formula & space group & system & functional & remark & result & observed \\
\hline
tetragonal ScPdCuGe$_2$ & I$\bar{4}$m2 & (001)-plane biaxial strain: -3.6% & HISS & without LO-TO splitting & highest zone-center phonon frequency 319 cm⁻¹ & - \\
triclinic C$_4$F$_{12}$P$_2$ & P$\bar{1}$ & at p = 1 GPa & PET-MAD-S 1.6+D3(BJ) (machine-learned potential) & without LO-TO splitting & highest zone-center phonon frequency 1179 cm⁻¹ & - \\
V2Se & P4/nmm & - & HSE06+D3(BJ) & - & volume 14.2 Å³ per atom & - \\
tetragonal InSn & P4/mmm & +2% axial strain in the [100] direction & DFT (PBEsol) & doubtful: the k-mesh, or the interpolation on it, may be too coarse & energy relative to the unstrained cell 2.344 meV/atom; uniaxial stress, positive in tension 1.349 GPa & - \\
triclinic Li$_6$Br$_2$ICl$_3$ & P1 & - & r2SCAN+D3(BJ) & - & mean electron effective mass 0.46 electron masses & - \\
monoclinic PdPtZn$_{10}$ & C2/m & - & DFT (PBEsol) & - & volume 13.7 Å³ per atom & - \\
Lu2TiO5 & C2/c & - & DFT (r2SCAN) & - & lowest optical phonon at the zone centre (negative if imaginary) -121.2 cm⁻¹ & - \\
La2TlTe & Cmcm & - & r2SCAN+D4 & - & volume 33.5 Å³ per atom & - \\
rhombohedral Na$_2$SrPbBr$_6$ & R3 & - & DFT (r2SCAN) & - & lowest optical phonon at the zone centre (negative if imaginary) 44.22 cm⁻¹; mean electronic relative permittivity 3.221; long-wavelength refractive index (mean over directions) 1.795; birefringence (extraordinary less ordinary index) -0.008 & - \\
tetragonal YNiLiSi$_2$ & I$\bar{4}$m2 & - & PBEsol+DMFT & - & largest lasting moment of a d shell in the paramagnet 0.047 μB; largest instantaneous moment of a d shell 0.984 μB; mass enhancement of the quasiparticles 1.093 & - \\
trigonal Ti$_6$O & P$\bar{3}$1m & -2% axial strain in the [11$\bar{2}$0] direction & PBEsol+DMFT & - & largest lasting moment of a d shell in the paramagnet 0.142 μB; largest instantaneous moment of a d shell 1.650 μB; mass enhancement of the quasiparticles 1.246 & - \\
rhombohedral Zn$_4$SeTe$_3$ & R$\bar{3}$m & - & SevenNet-0 (machine-learned potential) & without LO-TO splitting & highest zone-center phonon frequency 142 cm⁻¹ & - \\
hexagonal NaYO$_2$ (sodium yttrium oxide) & P6$_3$/mmc & +1% axial strain in the [11$\bar{2}$0] direction & hybrid DFT (HSE06) & - & volume 14.1 Å³ per atom & unstrained NaYO2 (C2/c): volume 13.62 Å³/atom (diffraction) \\
hexagonal YPd$_2$Al & P6$_3$/mmc & shear strain of +3.38% between the [11$\bar{2}$0] and [1$\bar{1}$00] directions & DFT (PBEsol) & without LO-TO splitting & highest zone-center phonon frequency 307 cm⁻¹ & - \\
L12 NbRu$_3$ & - & -1% axial strain in the [001] direction & PET-OMAD-S (machine-learned potential) & - & volume 14.2 Å³ per atom & - \\
tetragonal La$_2$SbTe & P4/mmm & - & WC & - & formation energy -1.47 eV per atom & - \\